Calculated properties

V<sub>3</sub>GaC (No. 63) by r2SCAN -> formation energy -0.49 eV/atom
Er2Cu11Ga6 (R-3m), (10-11) surface by RPBE (remark: on (10−11), next to Er and Ga) -> E<sub>a</sub>(H<sub>2</sub>(g) dissociative adsorption, RPBE) 0.43 eV, RPBE activation energy for H<sub>2</sub>* dissociation 0.51 eV, transition-state energy E<sub>TS</sub> for dissociative adsorption of H<sub>2</sub> with the RPBE functional 0.43 eV, RPBE energy of H<sub>2</sub> fragments coadsorbed on neighboring sites 0.03 eV
Pb<sub>2</sub>HgO<sub>2</sub>I<sub>2</sub> (No. 12) by r²SCAN+rVV10 -> mass density 8.31 g cm⁻³, energy relative to the most stable decomposition products -37 meV per atom, cohesive energy per atom 3.10 eV/atom
MnSc<sub>2</sub>Se<sub>4</sub> (No. 227) by r2SCAN -> volume per atom 24.6 Å³ per atom
CaAl<sub>2</sub>Se<sub>2</sub>S<sub>2</sub> (No. 66) by r²SCAN+rVV10 -> volume per atom 23.3 Å³ per atom
CaHf<sub>3</sub>N<sub>4</sub> (No. 166), (01-18) surface plane by r2SCAN -> specific surface energy 1.42 J/m²
MgHf(SO4)3 (R3c), (11-20) surface by r2SCAN -> specific surface energy 0.83 J/m²
BaBi<sub>2</sub>F<sub>8</sub> (No. 12), neutral V<sub>Bi</sub> defect, bismuth chemical potential at its upper limit by r²SCAN+rVV10 -> energy of formation 9.26 eV
C40 TiSi<sub>2</sub> by PBEsol -> formation energy -0.65 eV/atom; vs measured: TiSi2 (orthorhombic, Fddd): formation enthalpy = -42.9 kcal/mol
Ba<sub>2</sub>Mg<sub>15</sub>Al<sub>2</sub> (No. 12), (010) surface plane by r²SCAN+rVV10 -> specific surface energy 0.82 J/m²
Cr23C6-type Fe23B6 (Fm-3m) by r2SCAN -> shear elastic modulus 91 GPa, Young modulus 235 GPa
cubic InP (No. 216), (110) surface plane by r²SCAN+rVV10 -> electron affinity (semilocal DFT) 4.14 eV, ionisation potential from a semi-local functional 5.36 eV; vs measured: electron affinity = 4.4 eV ((110) face, derived from the photoelectric threshold), ionisation energy = 5.69 eV ((110) face, photothreshold)
MgTiN<sub>2</sub> (No. 155) by r2SCAN -> bulk modulus B 198 GPa
RbLiS (No. 129) by r²SCAN+rVV10 -> volume per atom 23.1 Å³ per atom; vs measured: volume = 23.67 Å³/atom (diffraction)
Lu<sub>2</sub>Fe<sub>3</sub>Al (No. 166), (01-12) surface plane by r2SCAN -> specific surface energy 1.73 J/m²
CsCl-type MnNi by r2SCAN -> charge-current spin polarization P<sub>j</sub> (majority spin positive) 80 %, smallest principal value of the plasma frequency tensor 6.34 eV, plasma frequency maximized over polarization directions 6.34 eV, ρλ figure of merit 10.0 10⁻¹⁶ Ω m², ρλ along the best axis 10.0 10⁻¹⁶ Ω m², resistivity–mean free path product along the least favorable axis 10.0 10⁻¹⁶ Ω m²